Calculated properties

N2NbZr (#156), +2.25% shear strain between [1-100] and [0001]; LDA; calculated E_gap 0.0 eV
Al3LuO6 (#148); HSE06@PBE; calculated E_gap 6.7 eV
BST 50/50 (#99); r2SCAN; calculated E_gap 2.2 eV; vs experiment: Ba0.5Sr0.5TiO3 (alloy, Pm-3m): optical gap = 3.2 eV (film, spin-coated at 8000 rpm on Si(100), annealed 850 C, reflectance Tauc plot)
In2NSb (P3m1); HSE06; calculated E_gap 0.0 eV
AgO2Y (#194), -1.5% biaxial strain in the (11-20) plane; PBEsol; calculated E_gap 2.7 eV
Te8VWZr2, free-standing 2D crystal; HSE06 (remark: not the ground state); calculated E_gap 0.0 eV
niobium(V) chloride (#14); HSE06; calculated E_gap 3.2 eV; vs experiment: NbCl5 (C2/m): band gap = 2.7 eV
tin(IV) oxide (#137); B3LYP; calculated E_gap 2.4 eV; vs experiment: SnO2 (tetragonal, P42/mnm): band gap = 3.6 eV
boron antimonide, free-standing 2D crystal; PBEsol0; calculated E_gap 1.1 eV
elemental lead (#225), at 3 GPa; PBEsol; calculated E_gap 0.0 eV; vs experiment: Pb (Fm-3m) at ambient pressure: band gap = 0 eV (a metal, no gap)
S3Se3Sn2Ti, free-standing 2D crystal; HSE06; calculated E_gap 0.8 eV
MoSSe3Te2W2, free-standing 2D crystal, +1.5% biaxial strain in its plane; PBEsol; calculated E_gap 1.2 eV
manganic chloride, free-standing 2D crystal; LDA; calculated E_gap 0.3 eV
O3S6SeW2 (#65); PBE; calculated E_gap 0.0 eV
TaZrCN (Pmm2), at 4 GPa; PBE; calculated E_gap 0.0 eV
wurtzite aluminium nitride (#186); GW (G0W0@PBEsol); calculated E_gap 5.8 eV; vs experiment: band gap = 6.1 eV (wurtzite, 0 K)
Ga2N5Sc2Y (#166), on the lattice of YSc2In2N5; PBEsol; calculated E_gap 1.0 eV
ordered GeS0.5Se0.5 (#31), -0.8% biaxial strain in the (010) plane; PBE0@PBE; calculated E_gap 1.8 eV; vs experiment: unstrained GeS0.5Se0.5 (alloy, Pnma): band gap = 1.28 eV (optical absorption)
ordered W0.5Mo0.5S2 (#8), -1.2% biaxial strain in the (100) plane; PBE+D3(BJ); calculated E_gap 0.9 eV; vs experiment: unstrained W0.5Mo0.5S2 (alloy, P63/mmc): band gap = 1.4 eV (photoluminescence at ambient conditions)
CNdRh3 (#221), +0.75% biaxial strain in the (001) plane; PBEsol (remark: 4f levels left out); calculated E_gap 0.0 eV
Sr2ZrNbO6 (I4/m); AM05; calculated E_gap 0.0 eV
NOTa (#12), -1.6% uniaxial strain along [100]; RPBE; calculated E_gap 2.2 eV; vs experiment: unstrained NOTa (C2/m): optical gap = 2.15 eV (roughly, at an unstated temperature)
Al3AsP2 (#156); GW (G0W0@PBE); calculated E_gap 2.0 eV
Ge2SbAlS5, sheet; PBEsol; calculated E_gap 0.6 eV
BaZrPI (R3m); PBE; calculated E_gap 0.0 eV
TiHfCN (Pm), +0.8% uniaxial strain along [001]; r2SCAN; calculated E_gap 0.0 eV
ordered HgS0.5Se0.5 (#8), +2.4% biaxial strain in the (010) plane; r2SCAN; calculated E_gap 0.0 eV
ordered Sc0.8In0.2N (#71), +0.8% biaxial strain in the (010) plane; PBE; calculated E_gap 0.6 eV
germanium(II) selenide, free-standing 2D crystal, +1.6% uniaxial strain along a shortest lattice vector; HSE06@PBE; calculated E_gap 1.2 eV
IrRhPt6 (P-6m2); r2SCAN+SOC; calculated E_gap 0.0 eV
Nb2O5 (P21/m); PBE0+D3(BJ)-ATM; calculated E_gap 4.9 eV; vs experiment: Nb2O5 (phase not stated): band gap = 3.48 eV
GeSb4SnTe8 (#8); HSE06@PBE (remark: doubtful: the k-points may have missed a band edge, or a crossing of bands); calculated E_gap 0.1 eV